Simulation summary

DFT-r2SCAN predicts that MgZn2O3 (Cmc21) has a BTE-calculated LTC along the a axis at 300 K using r2SCAN of 23.73 W m⁻¹ K⁻¹, a lattice thermal cond. κ_latt ∥ b (T = 300 K, r2SCAN, Boltzmann eq.) of 24.68 W m⁻¹ K⁻¹, a κL along c at 300 K (r2SCAN-BTE) of 29.59 W m⁻¹ K⁻¹, a mean free path above which phonons carry half of the heat at 300 K (Boltzmann transport, r²SCAN) of 127.7 nm, a r2SCAN-BTE orientationally averaged lattice thermal conductivity at 300 K in the isotopically pure limit of 27.64 W m⁻¹ K⁻¹ and a four-phonon scattering fraction for heat-carrying modes at 300 K from the Boltzmann transport equation with r2SCAN of 7.1 %.

r²SCAN+rVV10 gives triclinic Nb2Se9 (P-1, No. 2) a BTE-calculated LTC along the a axis at 300 K using r2SCAN of 1.34 W m⁻¹ K⁻¹, a lattice thermal cond. κ_latt ∥ b (T = 300 K, r2SCAN, Boltzmann eq.) of 1.14 W m⁻¹ K⁻¹, a κL along c at 300 K (r2SCAN-BTE) of 1.13 W m⁻¹ K⁻¹, a mean free path above which phonons carry half of the heat at 300 K (Boltzmann transport, r²SCAN) of 24.8 nm, a r2SCAN-BTE orientationally averaged lattice thermal conductivity at 300 K in the isotopically pure limit of 1.35 W m⁻¹ K⁻¹ and a four-phonon scattering fraction for heat-carrying modes at 300 K from the Boltzmann transport equation with r2SCAN of 16.5 %.

DFT-r2SCAN predicts that wurtzite magnesium selenide (P6_3mc, No. 186) has a BTE-calculated LTC along the a axis at 300 K using r2SCAN of 23.58 W m⁻¹ K⁻¹, a lattice thermal cond. κ_latt ∥ b (T = 300 K, r2SCAN, Boltzmann eq.) of 23.58 W m⁻¹ K⁻¹, a κL along c at 300 K (r2SCAN-BTE) of 27.47 W m⁻¹ K⁻¹, a mean free path above which phonons carry half of the heat at 300 K (Boltzmann transport, r²SCAN) of 87.9 nm, a r2SCAN-BTE orientationally averaged lattice thermal conductivity at 300 K in the isotopically pure limit of 27.43 W m⁻¹ K⁻¹ and a four-phonon scattering fraction for heat-carrying modes at 300 K from the Boltzmann transport equation with r2SCAN of 18.3 %.

DFT-r2SCAN predicts that orthorhombic CuAlTeS (I2_12_12_1, No. 24) has a BTE-calculated LTC along the a axis at 300 K using r2SCAN of 3.86 W m⁻¹ K⁻¹, a lattice thermal cond. κ_latt ∥ b (T = 300 K, r2SCAN, Boltzmann eq.) of 3.93 W m⁻¹ K⁻¹, a κL along c at 300 K (r2SCAN-BTE) of 4.01 W m⁻¹ K⁻¹, a mean free path above which phonons carry half of the heat at 300 K (Boltzmann transport, r²SCAN) of 102.0 nm, a r2SCAN-BTE orientationally averaged lattice thermal conductivity at 300 K in the isotopically pure limit of 3.97 W m⁻¹ K⁻¹ and a four-phonon scattering fraction for heat-carrying modes at 300 K from the Boltzmann transport equation with r2SCAN of 16.4 %.

DFT-r2SCAN gives orthorhombic MgSnAsP (I2_12_12_1, No. 24) a BTE-calculated LTC along the a axis at 300 K using r2SCAN of 12.85 W m⁻¹ K⁻¹, a lattice thermal cond. κ_latt ∥ b (T = 300 K, r2SCAN, Boltzmann eq.) of 13.41 W m⁻¹ K⁻¹, a κL along c at 300 K (r2SCAN-BTE) of 13.89 W m⁻¹ K⁻¹, a mean free path above which phonons carry half of the heat at 300 K (Boltzmann transport, r²SCAN) of 218.3 nm, a r2SCAN-BTE orientationally averaged lattice thermal conductivity at 300 K in the isotopically pure limit of 13.81 W m⁻¹ K⁻¹ and a four-phonon scattering fraction for heat-carrying modes at 300 K from the Boltzmann transport equation with r2SCAN of 8.3 %.

r²SCAN+rVV10 gives cristobalite-like GeSe2 (I-42d) a BTE-calculated LTC along the a axis at 300 K using r2SCAN of 3.02 W m⁻¹ K⁻¹, a lattice thermal cond. κ_latt ∥ b (T = 300 K, r2SCAN, Boltzmann eq.) of 3.02 W m⁻¹ K⁻¹, a κL along c at 300 K (r2SCAN-BTE) of 4.75 W m⁻¹ K⁻¹, a mean free path above which phonons carry half of the heat at 300 K (Boltzmann transport, r²SCAN) of 27.5 nm, a r2SCAN-BTE orientationally averaged lattice thermal conductivity at 300 K in the isotopically pure limit of 3.72 W m⁻¹ K⁻¹ and a four-phonon scattering fraction for heat-carrying modes at 300 K from the Boltzmann transport equation with r2SCAN of 12.0 %.

DFT-r2SCAN predicts that La(CN2)F (Cmcm) has a BTE-calculated LTC along the a axis at 300 K using r2SCAN of 2.99 W m⁻¹ K⁻¹, a lattice thermal cond. κ_latt ∥ b (T = 300 K, r2SCAN, Boltzmann eq.) of 2.75 W m⁻¹ K⁻¹, a κL along c at 300 K (r2SCAN-BTE) of 3.25 W m⁻¹ K⁻¹, a mean free path above which phonons carry half of the heat at 300 K (Boltzmann transport, r²SCAN) of 12.6 nm, a r2SCAN-BTE orientationally averaged lattice thermal conductivity at 300 K in the isotopically pure limit of 3.00 W m⁻¹ K⁻¹ and a four-phonon scattering fraction for heat-carrying modes at 300 K from the Boltzmann transport equation with r2SCAN of 10.4 %.

r²SCAN+D4 predicts that orthorhombic silicon monotelluride (Cmc2_1, No. 36) has a BTE-calculated LTC along the a axis at 300 K using r2SCAN of 13.01 W m⁻¹ K⁻¹, a lattice thermal cond. κ_latt ∥ b (T = 300 K, r2SCAN, Boltzmann eq.) of 1.21 W m⁻¹ K⁻¹, a κL along c at 300 K (r2SCAN-BTE) of 14.32 W m⁻¹ K⁻¹, a four-phonon scattering fraction for heat-carrying modes at 300 K from the Boltzmann transport equation with r2SCAN of 10.1 %, a mean free path above which phonons carry half of the heat at 300 K (Boltzmann transport, r²SCAN) of 26.7 nm and a r2SCAN-BTE orientationally averaged lattice thermal conductivity at 300 K in the isotopically pure limit of 9.98 W m⁻¹ K⁻¹.

DFT-r2SCAN predicts that In2SnO5 (I41/amd) has a BTE-calculated LTC along the a axis at 300 K using r2SCAN of 3.09 W m⁻¹ K⁻¹, a lattice thermal cond. κ_latt ∥ b (T = 300 K, r2SCAN, Boltzmann eq.) of 3.09 W m⁻¹ K⁻¹, a κL along c at 300 K (r2SCAN-BTE) of 1.23 W m⁻¹ K⁻¹, a mean free path above which phonons carry half of the heat at 300 K (Boltzmann transport, r²SCAN) of 4.3 nm, a r2SCAN-BTE orientationally averaged lattice thermal conductivity at 300 K in the isotopically pure limit of 2.47 W m⁻¹ K⁻¹ and a four-phonon scattering fraction for heat-carrying modes at 300 K from the Boltzmann transport equation with r2SCAN of 28.4 %.

DFT-r2SCAN predicts that tetragonal Si2BP (I-42d, No. 122) has a BTE-calculated LTC along the a axis at 300 K using r2SCAN of 161.65 W m⁻¹ K⁻¹, a lattice thermal cond. κ_latt ∥ b (T = 300 K, r2SCAN, Boltzmann eq.) of 161.65 W m⁻¹ K⁻¹, a κL along c at 300 K (r2SCAN-BTE) of 164.60 W m⁻¹ K⁻¹, a mean free path above which phonons carry half of the heat at 300 K (Boltzmann transport, r²SCAN) of 461.5 nm, a r2SCAN-BTE orientationally averaged lattice thermal conductivity at 300 K in the isotopically pure limit of 173.37 W m⁻¹ K⁻¹ and a four-phonon scattering fraction for heat-carrying modes at 300 K from the Boltzmann transport equation with r2SCAN of 4.0 %.

In experiments on TiCoSb (F-43m), the thermal conductivity is 8.07 W/(m K) (half-Heusler, 300 K, lattice part, electronic part subtracted by Wiedemann-Franz law) and the thermal conductivity is 25 W/(m K) (300 K). DFT-r2SCAN predicts that half-Heusler titanium cobalt antimonide has a BTE-calculated LTC along the a axis at 300 K using r2SCAN of 24.97 W m⁻¹ K⁻¹, a lattice thermal cond. κ_latt ∥ b (T = 300 K, r2SCAN, Boltzmann eq.) of 24.97 W m⁻¹ K⁻¹, a κL along c at 300 K (r2SCAN-BTE) of 24.97 W m⁻¹ K⁻¹, a mean free path above which phonons carry half of the heat at 300 K (Boltzmann transport, r²SCAN) of 88.6 nm, a r2SCAN-BTE orientationally averaged lattice thermal conductivity at 300 K in the isotopically pure limit of 25.54 W m⁻¹ K⁻¹ and a four-phonon scattering fraction for heat-carrying modes at 300 K from the Boltzmann transport equation with r2SCAN of 3.0 %.

DFT-r2SCAN predicts that orthorhombic CaInON (Pca2_1, No. 29) has a BTE-calculated LTC along the a axis at 300 K using r2SCAN of 15.93 W m⁻¹ K⁻¹, a lattice thermal cond. κ_latt ∥ b (T = 300 K, r2SCAN, Boltzmann eq.) of 11.79 W m⁻¹ K⁻¹, a κL along c at 300 K (r2SCAN-BTE) of 21.11 W m⁻¹ K⁻¹, a mean free path above which phonons carry half of the heat at 300 K (Boltzmann transport, r²SCAN) of 40.1 nm, a r2SCAN-BTE orientationally averaged lattice thermal conductivity at 300 K in the isotopically pure limit of 16.46 W m⁻¹ K⁻¹ and a four-phonon scattering fraction for heat-carrying modes at 300 K from the Boltzmann transport equation with r2SCAN of 4.3 %.

DFT-r2SCAN predicts that ZnRh2O4 (Fd-3m) has a BTE-calculated LTC along the a axis at 300 K using r2SCAN of 52.40 W m⁻¹ K⁻¹, a lattice thermal cond. κ_latt ∥ b (T = 300 K, r2SCAN, Boltzmann eq.) of 52.40 W m⁻¹ K⁻¹, a κL along c at 300 K (r2SCAN-BTE) of 52.40 W m⁻¹ K⁻¹, a mean free path above which phonons carry half of the heat at 300 K (Boltzmann transport, r²SCAN) of 181.8 nm, a r2SCAN-BTE orientationally averaged lattice thermal conductivity at 300 K in the isotopically pure limit of 54.58 W m⁻¹ K⁻¹ and a four-phonon scattering fraction for heat-carrying modes at 300 K from the Boltzmann transport equation with r2SCAN of 6.6 %.

DFT-r2SCAN gives B4 magnesium sulfide a BTE-calculated LTC along the a axis at 300 K using r2SCAN of 39.77 W m⁻¹ K⁻¹, a lattice thermal cond. κ_latt ∥ b (T = 300 K, r2SCAN, Boltzmann eq.) of 39.77 W m⁻¹ K⁻¹, a κL along c at 300 K (r2SCAN-BTE) of 42.24 W m⁻¹ K⁻¹, a mean free path above which phonons carry half of the heat at 300 K (Boltzmann transport, r²SCAN) of 69.3 nm, a r2SCAN-BTE orientationally averaged lattice thermal conductivity at 300 K in the isotopically pure limit of 43.02 W m⁻¹ K⁻¹ and a four-phonon scattering fraction for heat-carrying modes at 300 K from the Boltzmann transport equation with r2SCAN of 13.8 %.

In the lab, Cd0.5Zn0.5Te (alloy, F-43m) shows a thermal conductivity of 2.473 W/(m K) (295 K, photopyroelectric diffusivity and effusivity). r²SCAN+rVV10 predicts that tetragonal CdZnTe2 (I-42d, No. 122) has a BTE-calculated LTC along the a axis at 300 K using r2SCAN of 5.53 W m⁻¹ K⁻¹, a lattice thermal cond. κ_latt ∥ b (T = 300 K, r2SCAN, Boltzmann eq.) of 5.53 W m⁻¹ K⁻¹, a κL along c at 300 K (r2SCAN-BTE) of 5.08 W m⁻¹ K⁻¹, a mean free path above which phonons carry half of the heat at 300 K (Boltzmann transport, r²SCAN) of 168.4 nm, a r2SCAN-BTE orientationally averaged lattice thermal conductivity at 300 K in the isotopically pure limit of 5.45 W m⁻¹ K⁻¹ and a four-phonon scattering fraction for heat-carrying modes at 300 K from the Boltzmann transport equation with r2SCAN of 21.0 %.

DFT-r2SCAN gives monoclinic ScNb3O9 (P2_1/m, No. 11) a BTE-calculated LTC along the a axis at 300 K using r2SCAN of 3.35 W m⁻¹ K⁻¹, a lattice thermal cond. κ_latt ∥ b (T = 300 K, r2SCAN, Boltzmann eq.) of 4.37 W m⁻¹ K⁻¹, a κL along c at 300 K (r2SCAN-BTE) of 3.77 W m⁻¹ K⁻¹, a mean free path above which phonons carry half of the heat at 300 K (Boltzmann transport, r²SCAN) of 35.4 nm, a r2SCAN-BTE orientationally averaged lattice thermal conductivity at 300 K in the isotopically pure limit of 3.82 W m⁻¹ K⁻¹ and a four-phonon scattering fraction for heat-carrying modes at 300 K from the Boltzmann transport equation with r2SCAN of 5.0 %.